Calculated properties

| Compound | Symmetry | System | Theory | Remark | Calculated E$_{g}$^dir [eV] | experimental value |
|---|---|---|---|---|---|---|
| M'-YTaO$_{4}$ | - | ε = +2% along [001], all other strain components zero | revPBE | - | 4.422 | unstrained YTaO4 (C2/c): band gap 5.0 eV (transmittance) |
| Ge | Cmcm, no. 63 | - | HSEsol | doubtful: the step to a band edge, which was taken from another method's bands, may not hold here | 0.739 | - |
| wurtzite ZnS | P6$_{3}$mc, no. 186 | - | HSE06@PBE | - | 3.485 | band gap 3.91 eV (2H, 2 K, gap at Gamma) |
| ordered Ge$_{0.25}$Si$_{0.75}$ | P2/m, no. 10 | - | HSE06@PBE | doubtful: a single step from semilocal orbitals may not be sound here | 0.911 | - |
| Pb2ZrTiO6 | Amm2 | -1% uniaxial strain along [100] | PBE0 | - | 4.017 | - |
| Ca$_{3}$ReH$_{7}$ | P6$_{3}$/mmc, no. 194 | - | DFT-PBE | - | 1.432 | - |
| ordered Mg$_{0.5}$Zn$_{0.5}$Se | R3m, no. 160 | at 0.5 GPa | PBE0@PBE | - | 3.413 | - |
| MgO | P4/nmm | - | PBE+D3(BJ) | - | 1.828 | MgO (rock-salt, Fm-3m): band gap 7.8 eV (approximate) |